{"formula": "Ti4SiAs3", "sg": "P-6m2, hexagonal", "case": "spin-orbit: if heavy", "xc": "r2SCAN with the coupling to phonons", "Sommerfeld coefficient γ in r2SCAN, with any correction for spin-orbit coupling [mJ/(mol K²)]": 14.04}
{"formula": "(01-15)-oriented Ca2Mg2Cu6Zn9 surface", "sg": "R-3m, rhombohedral", "xc": "r2SCAN", "surface energy [J/m2]": 1.1}
{"formula": "α-GaF3", "case": "spin-paired calculation", "xc": "r2SCAN", "energy of formation [eV/atom]": -2.9, "experiment": "GaF3 (R-3c): formation enthalpy = -1160 kJ/mol (298 K, thermochemical tables)"}
{"formula": "PtAlGe", "sg": "F-43m, cubic", "xc": "PBEsol", "density [g/cm³]": 9.44, "energy above competing phases [meV/atom]": 35, "states at Fermi level [per eV per atom]": 0.34}
{"formula": "Dy2MgSn2", "sg": "P4/mbm, tetragonal", "xc": "r2SCAN", "density [g/cm³]": 7.45, "states at Fermi level [per eV per atom]": 0.309}
{"formula": "LiErPdSn", "sg": "F-43m, cubic", "xc": "a learned potential, quasi-harmonic to first order, on a structure that the potential relaxed and DFT didn't", "mean linear thermal expansion at 300 K by a learned potential [10⁻⁶/K]": 13.2, "mean linear thermal expansion from 300 to 1000 K by a learned potential [10⁻⁶/K]": 13.8, "mean Grüneisen parameter at 300 K by a learned potential": 1.77, "thermal pressure coefficient at 300 K by a learned potential [MPa/K]": 3.73, "thermal expansion along a at 300 K by a learned potential [10⁻⁶/K]": 13.2, "thermal expansion along b at 300 K by a learned potential [10⁻⁶/K]": 13.2}
{"formula": "WMo2O6", "sg": "P4_2/mnm, tetragonal", "case": "temperature: 300", "xc": "Boltzmann equation in r2SCAN+U", "mean width of the phonons, as a share of their frequency, at 300 K by the Boltzmann equation in r2SCAN+U [%]": 0.84, "share of the lattice thermal conductivity that is tunnelling between modes at 300 K by the Boltzmann equation in r2SCAN+U [%]": 1.43}
{"formula": "LiCu3H4", "sg": "I-42m, tetragonal", "case": "carriers: holes, per-atom: 0.1", "xc": "r2SCAN", "superconducting temperature with 0.1 holes per atom in r2SCAN [K]": 4.1, "superconducting temperature by anisotropic theory with 0.1 holes per atom in r2SCAN [K]": 4.0, "electron-phonon coupling λ with 0.1 holes per atom in r2SCAN": 0.63, "logarithmic mean energy of the phonons that couple with 0.1 holes per atom in r2SCAN [meV]": 18.5}